Calculated properties

Task: estimate the PET-OMat-S (machine-learned potential) result for Ag2AlInTe4 (space group No. 82) (remark: without LO-TO splitting).
Answer: ω_max(Γ) 286 cm^-1

Task: estimate the PET-OMat-S+D3(BJ) (machine-learned potential) result for Sc4GaAl2N7 (space group No. 160) (remark: without LO-TO splitting).
Answer: ω_max(Γ) 710 cm^-1

Q: What does PET-OMat-S (machine-learned potential) give for α-Sn (+1.5% biaxial strain parallel to (001), zero out-of-plane strain) (remark: without LO-TO splitting)?
A: The ω_max(Γ) is 172 cm^-1.
Measurements on Sn (diamond cubic (alpha-Sn), Fd-3m) find a highest zone-centre phonon of 198 cm⁻¹ (film, 300 K, Raman spectroscopy).

Task: estimate the r2SCAN meta-GGA result for Si3As4 (space group P31c) (remark: without LO-TO splitting).
Answer: ω_max(Γ) 433 cm^-1

Q: What does LCBOP (force field) give for cubic diamond (C) (+1.2% isotropic strain within the (001) plane) (remark: without LO-TO splitting)?
A: The ω_max(Γ) is 1167 cm^-1.
In experiments on unstrained C (diamond, Fd-3m), the highest zone-centre phonon is 1332 cm⁻¹ (single crystal, T2g, Raman).

Task: estimate the r2SCAN meta-GGA result for Ge5SiN8 (space group No. 82) (under +6.75% shear between [100] and [001]) (remark: without LO-TO splitting).
Answer: ω_max(Γ) 907 cm^-1

Task: estimate the GGA-PBE result for zinc-blende BP (space group F-43m) (+1.6% biaxial strain in the (001) plane) (remark: without LO-TO splitting).
Answer: ω_max(Γ) 781 cm^-1
In experiments on unstrained BP (zinc blende, F-43m), the highest zone-centre phonon is 794 cm⁻¹ (300 K, Raman scattering).

Q: What does PET-OMat-S (machine-learned potential) give for Ga2PAs (space group No. 156) (remark: without LO-TO splitting)?
A: The ω_max(Γ) is 331 cm^-1.